Computed values

NbMnIrAl [F-43m] was studied in HSE06, where its lowest ω_opt(Γ) (< 0 if imaginary) equals 207.4 cm-1.

the potassium vanadium sulfide KVS2 [No. 160] was studied in PET-OMat-S (machine-learned potential), where its ΔE_f equals -1.01 eV/atom.

Within PBEsol, intermetallic Al3Mo2Cu [No. 123] is found to have a lowest ω_opt(Γ) (< 0 if imaginary) of 95.11 cm-1.

Within PBEsol, Al2Ga2ZnMgO8 [No. 44] (-1.5% biaxial strain parallel to (001), zero out-of-plane strain) is found to have an optical absorption threshold at 10 per micron of 4.841 eV, a spectral reflectance at 589 nm of 10.08 %, a refractive index at 589 nm of 1.931, an extinction coefficient at 589 nm of 0.000, a refractive index at 193 nm of 2.102 and an extinction coefficient at 193 nm of 0.350.

intermetallic CrFe2Ni9 [No. 123] was studied in LDA, where its DOS within ~0.4 eV of E_F equals 1.168 states/eV per atom, its degree of spin polarisation around E_F equals -11.03 % and its largest atomic spin magnetic moment equals 2.810 μ_B.

Within r2SCAN, Ag3PO4 [P-43m] is found to have a volume of 14.3 Å³/atom. Experimentally, Ag3PO4 (P-43n) has a volume of 13.68 Å³/atom (diffraction).

the calcium cadmium nitride Ca6Cd2N [No. 225] (+1% biaxial strain parallel to (111), zero out-of-plane strain) was studied in HSE06, where its computed energy band gap equals 0.00 eV.

Within HSE06+D3(BJ), C18H10Cl2O2S2 [No. 2] (-2.4% strain applied along the [100] axis) is found to have a computed energy band gap of 2.00 eV. In experiments on unstrained C18H10Cl2O2S2 (P-1), the optical gap is 2.08 eV (295 K, optical spectroscopy).

the lanthanum indium bismuth selenide LaIn2BiSe4 [No. 10] (-1.2% biaxial strain parallel to (010)) was studied in r2SCAN, where its volume equals 30.1 Å³/atom.

Within PBEsol, Li5PTe [No. 123] is found to have a hole effective mass (harmonic mean over directions) of 0.462 m_e, a Hill shear modulus of 29.77 GPa, a VRH Young's modulus of 69.82 GPa, a single-crystal elastic constant C11 of 88.94 GPa and a single-crystal elastic constant C12 of -6.19 GPa.

Within rVV10, C16H16N2S4 [P-1] (remark: doubtful) is found to have a m_e* of 4.78 m_e.

Within PBEsol, intermetallic FeIn2 [No. 70] (remark: not the ground state) is found to have a volume of 18.1 Å³/atom.